DFT results

| compound | space group | system | theory | V/N [Å^3/atom] | observed |
|---|---|---|---|---|---|
| CoNiGeSi | P21/m | - | MACE-MPA-0 (machine-learned potential) | 13 | - |
| In4N3P | P3m1 | - | PBE+D3 | 18 | - |
| Ca4CI4 | I4/mmm | external pressure of 1.5 GPa | PBE | 29 | - |
| LaAgZr2O6 | P4/mmm | external pressure of 8 GPa | PBE | 13 | - |
| BaAg5 | P6/mmm | - | CHGNet 0.3.0 (machine-learned potential) | 24 | volume = 22.42 Å³/atom (diffraction) |
| GeSnO4 | F-43m | - | r²SCAN | 25 | - |
| AlB7P8 | P-6m2 | at 4 GPa | PBE+D3(BJ) | 15 | - |
| CsCl-type CaCd | - | - | PBE | 28 | - |
| Fe2CoPdNi4 | C2/m | - | PBE | 12 | - |
| VTaO4 | I41md | - | PBE+U | 12 | - |
| GaAlS3 | Cm | - | PBEsol | 19 | - |
| DyCrSn | Pnma | - | PBE | 23 | - |
| Cd3ZnPbSeTe4 | C222 | - | PBE | 36 | - |
| Cs4SeS4 | P-43m | - | PBEsol+D3(BJ) | 35 | - |
| SrTi2SnO6 | P4/mmm | - | PBEsol | 12 | - |
| Li2SrGeS4 | I-42m | -0.8% biaxial strain in the (001) plane | PBE+D3 | 21 | unstrained Li2SrGeS4 (I-42m): volume = 20.73 Å³/atom (293 K, diffraction) |